Computed values

DFT-HSE06 run on AgCoCl2 (P-3m1) finished: theoretical least direct gap = 1.39 eV
DFT-r2SCAN run on AuOCl (R-3) finished: formation energy = -0.29 eV per atom
DFT-HSE06 run on NaLi2Sb (Fm-3m) finished: volume = 19.6 Å³ per atom
r2SCAN+D4 run on AsTeCl (P3m1) finished: formation energy = -0.40 eV per atom
DFT-HSE06 run on Au5SeS2 (C2/m) finished: theoretical band gap = 1.67 eV
DFT-r2SCAN run on zircon-type YPO4 finished: net magnetic moment = 0.00 μB per atom
DFT-r2SCAN run on NaPt3O6 (Cmmm) finished: bulk modulus = 188 GPa
PBE0 run on Ba2CaWO6 (Fm-3m) finished: net magnetic moment = 0.00 μB per atom
r2SCAN+U run on ordered Sr0.5Ca0.5MnO3 (Pmn2_1) finished: theoretical band gap = 1.25 eV
DFT-r2SCAN run on Cr2TaWO8 (Cmmm) finished: largest atomic moment = 2.42 μB, magnetisation = 0.00 T, lead of parallel spins over the best other order = -17 meV per magnetic atom
DFT-r2SCAN run on Rb2GeCl4 (I4/mmm) finished: density = 2.87 g/cm³, energy above competing phases = 39 meV/atom, cohesive energy = 3.19 eV/atom
DFT-r2SCAN run on Cu2GeO4 (I-42m) finished: formation energy = -1.10 eV per atom
r2SCAN+rVV10 run on Rb2Pd3S4 (Fmmm) finished: formation energy = -0.85 eV per atom
DFT-r2SCAN run on TaWB8 (R3m) finished: volume = 8.2 Å³ per atom
DFT-r2SCAN run on RbBiMgPdO6 (P312) finished: volume = 17.1 Å³ per atom
DFT-HSE06 run on SrI2 (Pbcn) finished: theoretical band gap = 4.97 eV
PBE disordered spins, mean field run on Fe2P-type MnFeP, transition: Curie finished: mean-field Curie temperature from disordered spins = 820 K
r2SCAN+rVV10 run on LuYCl6 (R-3) finished: formation energy = -2.64 eV per atom
DFT-r2SCAN run on Na4SnS4 (P-42_1c) finished: density = 2.64 g/cm³, energy above competing phases = -32 meV/atom, cohesive energy = 3.30 eV/atom [expt.: density 2.64 g/cm³ (tetragonal, directly measured)]
DFT-PBE run on Sc2CoNiGa2 (P21/m), no spin finished: density = 6.11 g/cm³, cohesive energy = 4.47 eV/atom, states at Fermi level = 0.57 per eV per atom
DFT-r2SCAN run on EuTh(BO3)2 (R-3) finished: volume = 13.8 Å³ per atom
DFT-HSE06 run on Cs2AgTeBr6 (I4/mmm) finished: theoretical band gap = 0.00 eV
DFT-PBE run on UPtGe (Pnma) finished: net magnetic moment = 0.00 μB per atom
DFT-PBE run on CaInGaAs2 (P-3m1) finished: net magnetic moment = 0.00 μB per atom
DFT-r2SCAN run on β-Fe2O(PO4) finished: volume = 11.2 Å³ per atom [expt.: volume 11.08 Å³/atom (293 K, diffraction)]
DFT-r2SCAN run on NaP (P2_12_12_1) finished: formation energy = -0.51 eV per atom
r2SCAN+rVV10 run on LaAu3I6 (R-3) finished: volume = 38.9 Å³ per atom
DFT-r2SCAN run on Mn3B10 (P2/m) (remark: the magnetic order is undecided) finished: net magnetic moment = 0.05 μB per atom
PBE with spin-orbit coupling in second variation run on Co2RhPt (P4/mmm) finished: orbital moment of the most magnetic atom in PBE = 0.087 μB
r2SCAN0 run on BeCl2 (Pn-3m) finished: theoretical band gap = 8.92 eV
r2SCAN+rVV10 run on C4Cl6 (R-3) finished: formation energy = 0.07 eV per atom
r2SCAN+rVV10 run on ordered W0.5Mo0.5S2 (Pm) finished: formation energy = -0.95 eV per atom